[HSE] tetragonal Ga₃As₂Sb (No. 115), neutral Sb_As defect (site 3 of 3), 24-atom cell, from the pure elements (remark: doubtful: it includes the strain energy of another functional's geometry): formation energy = 0.59 eV
[HSEsol] YRhTe (F-43m): calculated bandgap energy = 0.92 eV
[r²SCAN+rVV10] trigonal CdCo₂F₆ (No. 162), Al_Co defect, 1 in 6: total spin moment ms of the cell = 14.07 Bohr magnetons, maximum site-projected spin moment = 2.606 Bohr magnetons
[GGA-PBEsol] trigonal Bi₂S₃ (No. 159): ΔHf = -0.30 eV atom⁻¹; vs experiment: Bi2S3 (Pnma): formation enthalpy -143.1 kJ/mol (298 K, tabulated standard enthalpy of formation)
[r²SCAN+rVV10] cubic Ta₂Co₆B (No. 225): DOS near EF (about ±0.4 eV) = 0.468 states/eV per atom, maximum site-projected spin moment = 0.265 Bohr magnetons
[r²SCAN+SOC] monoclinic NbMo₂Pt₂Si₆ (No. 8): ΔHf = -0.32 eV atom⁻¹
[OFR2] rhombohedral MgSc₂HfO₆ (No. 146), neutral Scᵢ defect, 40-atom cell: total spin moment ms of the cell = 0.998 Bohr magnetons, maximum site-projected spin moment = 0.103 Bohr magnetons
[HSE] orthorhombic Ti₂V₂GaS₈ (No. 44) (remark: doubtful): calculated bandgap energy = 0.42 eV
[LDA] La2NiGa6 (Fm-3m), (110) surface, 12.5 Å film: DOS near EF (about ±0.2 eV) = 0.499 states/eV per atom
[GGA-PBEsol] CaAl₂Se₄, (100)-oriented slab, about 7 Å thick (on the ordered crystal's own axes), with S for the outermost Se: mean nearest-neighbour distance = 2.408 Å, vertical distance between the top and bottom atoms = 6.099 Å, nearest-neighbour distance from a substitution site to the rest of the slab = 2.252 Å
[HSE] 2H-BaNiO3 (P63/mmc): calculated largest energy gap near the Fermi level = 3.139 eV, calculated E_gap (HOMO-LUMO) = 3.139 eV
[GGA-PBEsol] tetragonal ordered Sn₀.₄Ge₀.₆ (No. 80), neutral V_Ge defect (next to 2 Ge and 2 Sn), 30-atom cell: DOS near EF (about ±0.4 eV) = 0.227 states/eV per atom
[r²SCAN] rhombohedral Ba₂PtPdGa₆ (No. 166), Hg_Ga defect, 1 in 18: cell parameter a = 6.612 Å, c = 17.99 Å, doped-site bond distance d_avg, averaged over the 6 nearest neighbours = 2.865 Å, relative variation of the volume per atom = 1.313 %
[mBEEF] hexagonal Ba₃Mg₃CuAu₂ (No. 189) (remark: doubtful: it includes the strain energy of another functional's geometry): energy relative to the composition-weighted average of BaMgAu and BaMgCu in their P-62m forms = 6.466 meV per atom
[GGA-PBEsol] orthorhombic K₂Ni₃S₄(010) surface (No. 70), 5.0 Å film: workfunction = 3.57 eV
[HSE] stannite Cu₂CdSnS₄, Co_Cu defect, 1 in 8 (remark: doubtful: it includes the strain energy of another functional's geometry): substitution energy = 0.37 eV